With optB86b-vdW, we obtain for a 2D form of Mo2SSe3 (P21/m, monoclinic) (1 ML) (remark: doubtful) an ionization potential of 5.45 eV.
Calculations on the Al_Cd defect (site 2 of 3) in Cd3Zn3S4Se2 (P3m1, trigonal) (1 out of 9) with DFT (PBEsol) (remark: doubtful) yield a net spin moment of the cell of 0.301 μB and a largest spin moment on one atom of 0.009 μB.
With DFT (PBE), we obtain for Sn2TiSiO8 (Immm, orthorhombic) a mean distance from Ti to its 6 nearest neighbours of 1.990 Å.
With DFT (r2SCAN), we obtain for the (101) facet of BaCr2As2 (I4/mmm, tetragonal) (3.8 Å thick film) (remark: not the ground state) a density of states within about 0.2 eV of the Fermi level of 0.242 states/eV per atom, a spin polarisation near the Fermi level of 99.87 % and a largest spin moment on one atom of 3.384 μB.
Calculations on the (11-20) surface of Si3C (R3m) (5.1 Å film) with PET-OMat-S (machine-learned potential) yield a surface energy of 1.08 J/m2.
With MEAM (force field), we obtain for the (001) facet of bcc Fe (9.8 Å thick film) a surface energy of 2.51 J/m2. In experiments on Fe (bcc, Im-3m), the mean surface energy is 2.1 J/m².
With DFT (PBE), we obtain for a neutral Cd vacancy (next to 3 S and 1 Se) in Cd2SSe (P3m1) (36-atom cell) a calculated widest gap near the Fermi level of 1.011 eV and a calculated gap between filled and empty levels of 0.000 eV.
With DFT (PBE), we obtain for AuGaAl (F-43m, cubic) a calculated band gap of 0.00 eV.
With r²SCAN+D3(BJ), we obtain for CdZn3S2O2 (Amm2, orthorhombic) a formation energy of -1.18 eV/atom.
Calculations on a 2D form of CrOCl (Pmmn, orthorhombic) (2 layers thick) with rVV10 yield an electron effective mass of 1.10 m_e.
Calculations on Al5GaP2As4 (Cm, monoclinic) with DFT (PBEsol) yield a density of 3.559 g/cm³, a mean distance to the nearest neighbour of 2.399 Å, a lattice constant a of 6.866 Å, a lattice constant b of 11.89 Å, a lattice constant c of 6.865 Å and a β of the conventional cell of 109.5 °.
Calculations on the (11-20) facet of LaLuO3 (P3m1, trigonal) (3.8 Å thick film) with revPBE (remark: doubtful: it includes the strain energy of another functional's geometry) yield a surface energy of 0.87 J/m2.
Calculations on the (11-20) facet of PbCdTe2 (R-3m, rhombohedral) (4.5 Å thick film) with DFT (PBEsol) yield a surface energy of 0.21 J/m2.
Calculations on PbAl2SnO6 (R3, rhombohedral) with DFT-LDA yield a hole mass (harmonic mean over directions) of 1.783 m_e.
Calculations on PbFCl-type BaHCl with PET-OMAD-S (machine-learned potential) yield a volume of 22.4 Å³/atom. Experimentally, BaHCl (P4/nmm) has a volume of 23.32 Å³/atom (diffraction).
With PET-OMat-S (machine-learned potential), we obtain for Fe4Ni (Fmmm, orthorhombic) a bulk modulus of 151 GPa. Experimentally, Fe0.8Ni0.2 (alloy, ε (hcp), P63/mmc) has a bulk modulus of 171.8 GPa (high-pressure phase, extrapolated to zero pressure, diamond-anvil XRD).
With PET-OMat-S (machine-learned potential), we obtain for D019 Fe3Ge a volume of 11.9 Å³/atom. Measurements on it find a volume of 12.21 Å³/atom (diffraction).
With DFT (PBEsol), we obtain for the (110) facet of HfSnS4 (Imma, orthorhombic) (10.3 Å thick film) a surface energy of 0.42 J/m2.
With DFT-LDA, we obtain for Pt2CuAl (P4/mmm) a lattice constant a of 3.912 Å and a lattice constant c of 3.470 Å.
With DFT (PBE), we obtain for the (010) facet of HfTaSi (Amm2, orthorhombic) (5.3 Å thick film) a density of states within about 0.2 eV of the Fermi level of 0.658 states/eV per atom.
With revPBE, we obtain for hexagonal Pd2Ge (P-62m, hexagonal) a density of states within about 0.4 eV of the Fermi level of 0.228 states/eV per atom.
With DFT (r2SCAN), we obtain for HfTi5N6 (P2/m, monoclinic) a density of states within about 0.4 eV of the Fermi level of 0.397 states/eV per atom.
With DFT (PBEsol), we obtain for the (010) facet of RbO (Immm, orthorhombic) (11.9 Å thick film) a surface energy of 0.27 J/m2.
Calculations on SnSiGe8C2 (Cm) with PET-OMat-S (machine-learned potential) yield a transverse speed of sound in a polycrystal of 3.015 km/s and an elastic Debye temperature of 365.4 K.